DFT (r2SCAN) run on NiPtAl2 (#225) finished: ΔHf = -0.85 eV per atom
DFT-PBEsol run on BaNi2Si (#194) finished: ΔHf = -0.46 eV per atom
r²SCAN+rVV10 run on Na4O(NO2)2 (#69) finished: ΔHf = -1.05 eV per atom
r²SCAN+rVV10 run on ThSiS (#139) finished: ΔHf = -1.52 eV per atom
DFT-PBE run on Sr3CuZnSb3 (R3) finished: ΔHf = -0.74 eV per atom
DFT (r2SCAN) run on ordered Mg0.5Cd0.5S (#33) finished: ΔHf = -1.23 eV per atom
r²SCAN+rVV10 run on CsInSBr2 (Pnma) finished: ΔHf = -1.36 eV per atom
DFT (r2SCAN) run on Pt2CuGa (#123) finished: ΔHf = -0.52 eV per atom
DFT (r2SCAN) run on Na4HgTlSb (R3m) finished: ΔHf = -0.35 eV per atom
DFT (r2SCAN) run on SrCa3Pd (#39) finished: ΔHf = -0.24 eV per atom
DFT-PBEsol run on LaGe3 (#166) finished: ΔHf = -0.56 eV per atom
DFT (r2SCAN) run on RuRhSb2 (P21/c) finished: ΔHf = -0.39 eV per atom
DFT-PBE run on alpha-YC2 finished: ΔHf = -0.21 eV per atom [experimental value: formation enthalpy = -98.01 kJ/mol, or -0.3386 eV/atom (High-temperature mass spectrometry of De Maria et al.)]
DFT-PBEsol run on TaH (#152) finished: ΔHf = -0.22 eV per atom
DFT-PBEsol run on Li9Y (R-3m) finished: ΔHf = 0.05 eV per atom
DFT-PBEsol run on Ti2TcH2 (#139) finished: ΔHf = -0.52 eV per atom
r²SCAN+rVV10 run on Ca2SnS4 (Pnma) finished: ΔHf = -1.62 eV per atom
PBE0 run on CsSb2F7 (#5) finished: ΔHf = -2.55 eV per atom
DFT (r2SCAN) run on AgGaAl6 (#166) finished: ΔHf = 0.02 eV per atom
DFT (r2SCAN) run on LiHg3S3I (#160) finished: ΔHf = -0.47 eV per atom
DFT (r2SCAN) run on CaPd2Ge2 (I4/mmm) finished: ΔHf = -0.73 eV per atom
DFT (r2SCAN) run on NaPb2BrF4 (#123) finished: ΔHf = -2.40 eV per atom
r²SCAN+rVV10 run on MnPSe3 (#148) finished: ΔHf = -0.50 eV per atom
r²SCAN+rVV10 run on Zr2S (#58) finished: ΔHf = -1.29 eV per atom
DFT (r2SCAN) run on Lu(TeO3)F (#11) finished: ΔHf = -2.63 eV per atom
DFT (r2SCAN) run on ZnPt(CN)4 (#132) finished: ΔHf = 0.09 eV per atom
r²SCAN+rVV10 run on Tl2CdSe2 (P-3m1) finished: ΔHf = -0.51 eV per atom
DFT (r2SCAN) run on Co3Cu2Be2Ga2 (#139) finished: ΔHf = -0.11 eV per atom
r²SCAN+rVV10 run on SbBO4 (#82) finished: ΔHf = -1.77 eV per atom
r²SCAN+rVV10 run on Ag2IrNbS4 (#160) finished: ΔHf = -0.64 eV per atom
r²SCAN+rVV10 run on K2SnS3 (#63) finished: ΔHf = -1.06 eV per atom
DFT (r2SCAN) run on Li2B (Cmcm) finished: ΔHf = -0.13 eV per atom